With r²SCAN, we obtain for Cu2Au8Ga (C2/m, monoclinic) an absorptive part ε2 of the interband dielectric function averaged from 800 to 2500 nm of 36.
Calculations on PdIr2F9 (P321, trigonal) with HSE06 yield a computed smallest valence-to-conduction band separation at the same k-point of 0.54 eV.
With r²SCAN, we obtain for Au2Pb (Fd-3m) (remark: metallic, and in good metals electrons carry most of the heat) a B/G of 4.30, a vl of 2.86 km s⁻¹, a transverse sound velocity of 1.21 km s⁻¹, an average elastic wave velocity vm of 1.36 km s⁻¹, a ΘD of 146 K and a minimum lattice thermal conductivity of 0.38 W/mK. In the lab, Au2Pb (orthorhombic distorted Laves phase, Pbcn) shows a Debye temperature of 139.6 K (single crystal, calorimetric, specific heat).
Calculations on Ba5Sb2O2 (P4/mmm, tetragonal) with r2SCAN+rVV10 yield a Vzz at the O nucleus of -0.89 ×10²¹ V/m², an oxygen electric field gradient (EFG) asymmetry parameter of 0.00, a magnitude of the O quadrupole coupling constant of 0.549 MHz and a highest O NQR frequency of 0.165 MHz.